Computed values

Task: estimate the PBEsol result for a (010) slab of W2MoCrN4 (Cm, No. 8) (4.2 Å thin film).
Answer: mean distance to the nearest neighbour 2.012 Å, distance between the film's outermost nuclei 2.708 Å and shortest distance between two atoms 1.949 Å

Task: estimate the PBE result for PdNiSi2 (P21) (remark: doubtful: it includes the strain energy of another functional's geometry).
Answer: energy of formation -0.28 eV/atom

Task: estimate the r2SCAN result for Ru4IrCu3Al6 (Amm2).
Answer: density of states within about 0.4 eV of the Fermi level 0.450 states/eV per atom

Q: What does HSE06@PBE give for GaNbO4 (I-4m2, No. 119)?
A: The theoretical smallest direct gap is 4.047 eV.

Task: estimate the HSE06 result for LiNa2CuSe2 (P-6m2).
Answer: theoretical widest gap near the Fermi level 1.550 eV and theoretical gap between filled and empty levels 1.550 eV

Q: What does HSE06@PBE give for ordered In0.25Ga0.75Se0.5S0.5 (P3m1, No. 156)?
A: The theoretical widest gap near the Fermi level is 1.743 eV and the theoretical gap between filled and empty levels is 1.743 eV.

Task: estimate the PBE result for ordered Mg0.75Zn0.25O (P3m1, No. 156).
Answer: lattice constant a 3.277 Å, lattice constant c 10.53 Å, density 3.429 g/cm³, mean distance to the nearest neighbour 1.992 Å and shortest distance between two atoms 1.983 Å

Task: estimate the PBEsol result for AlB3P2Sb2 (Cmm2, No. 35).
Answer: density of states within about 0.4 eV of the Fermi level 0.079 states/eV per atom

Task: estimate the PBE+D3(BJ) result for a neutral sulfur vacancy (next to 2 Hf and 1 Ti) in ordered Hf0.5Zr0.25Ti0.25S2 (P2/m, No. 10) (24-atom simulation cell).
Answer: mean outward shift of the defect site's first shell of neighbours 0.101 Å and largest shift of a host atom 0.155 Å

Task: estimate the PBE+D3(BJ) result for a free-standing 2D crystal of HfSSe (P3m1, No. 156) (thickness 1 layer).
Answer: ionization energy 5.73 eV

Q: What does PBEsol give for the neutral phosphorus self-interstitial in ordered GaP0.25As0.75 (Amm2, No. 38) (vs. pure elements, 32 atoms/cell)?
A: The defect formation energy is 2.97 eV.

Q: What does PBEsol+D3(BJ) give for a (11-20) slab of ZnSiN2 (P3m1, No. 156) (6.1 Å thin film)?
A: The electron affinity is 4.11 eV.

Task: estimate the r2SCAN result for Ge4Si3C (P3m1).
Answer: lattice constant a 3.748 Å, lattice constant c 12.41 Å, density 4.252 g/cm³, mean distance to the nearest neighbour 2.242 Å and shortest distance between two atoms 2.000 Å

Q: What does EAM (force field) give for CoPt2Ni3 (C2/m, No. 12)?
A: The lowest optical phonon at the zone centre (negative if imaginary) is 72.09 cm⁻¹.

Task: estimate the SevenNet-l3i5 (machine-learned potential) result for a (11-20) slab of Cs2PtCl3I3 (R3m, No. 160) (16.1 Å thin film).
Answer: surface energy 0.03 J/m2

Q: What does LDA give for HfSnS2Se2 (Pm, No. 6)?
A: The volume is 23.1 Å³/atom.

Task: estimate the PBE result for alpha-Ti (P63/mmc).
Answer: density of states within about 0.2 eV of the Fermi level 1.093 states/eV per atom and mean Fermi velocity 2.707 10⁵ m/s

Task: estimate the PBE result for a neutral P interstitial in Ga4AlP5 (Cm) (30-atom cell).
Answer: net spin moment of the cell 1 μB and largest spin moment on one atom 0.146 μB

Task: estimate the PBE result for an indium substitutional on silicon in GeSiN2O (Cm, No. 8) (1 in every 6 substituted).
Answer: lattice constant a 5.762 Å, lattice constant b 9.382 Å, lattice constant c 5.119 Å, mean distance from the doped site to its 4 nearest neighbours 2.069 Å and change in volume per atom 5.676 %

Task: estimate the PBEsol result for FeNiB2 (P2_1/m, No. 11).
Answer: volume 7.7 Å³/atom

Q: What does PBEsol give for a (110) slab of Nb2W3 (C2/m, No. 12) (12.8 Å thin film)?
A: The mean distance to the nearest neighbour is 2.669 Å, the distance between the film's outermost nuclei is 11.50 Å and the shortest distance between two atoms is 2.546 Å.

Task: estimate the PBEsol result for a neutral titanium vacancy in BaTiO3 (Amm2, No. 38) (vs. pure elements, 30 atoms/cell).
Answer: defect formation energy 14.53 eV

Q: What does PBEsol+U give for a cobalt substitutional on copper (site 1 of 2) in Cu2ZnHfS4 (I-4, No. 82) (1 in every 8 substituted)?
A: The theoretical widest gap near the Fermi level is 1.250 eV and the theoretical gap between filled and empty levels is 0.000 eV.

Task: estimate the PBEsol result for Ge3Si5 (Amm2).
Answer: elastic Debye temperature 483.2 K

Task: estimate the optB88-vdW result for an indium substitutional on tin in ZnSnSb2 (I-42d, No. 122) (1 in every 8 substituted) (remark: doubtful: it includes the strain energy of another functional's geometry).
Answer: substitution energy 0.04 eV

Q: What does SCAN give for a free-standing 2D crystal of rhombohedral MoS2 (thickness 1 layer)?
A: The ionization energy is 6.18 eV.
Experiment gives MoS2 (2H monolayer, P63/mmc) an ionisation energy of 6.02 eV (monolayer, UPS).

Task: estimate the revPBE result for a (001) slab of Sc2Pt (Pnma, No. 62) (16.5 Å thin film).
Answer: density of states within about 0.4 eV of the Fermi level 1.056 states/eV per atom

Q: What does PBEsol give for the neutral bromine self-interstitial in B2 CsBr (bromine-rich, 32 atoms/cell)?
A: The defect formation energy is 1.04 eV.

Task: estimate the PBE result for a (110) slab of Sc2CN (P4/mmm, No. 123) (6.9 Å thin film).
Answer: work function 4.14 eV

Task: estimate the PBE+D4 result for a (11-20) slab of ordered Cd0.5Zn0.5O (P3m1, No. 156) (5.2 Å thin film).
Answer: ionization energy 5.82 eV

Task: estimate the LDA result for a sheet of ZrSnSe2Te2 (P2/m) (1 layer).
Answer: work function 5.53 eV

Q: What does PBEsol give for a (010) slab of fergusonite YNbO4 (16.4 Å thin film)?
A: The ionization energy is 7.12 eV.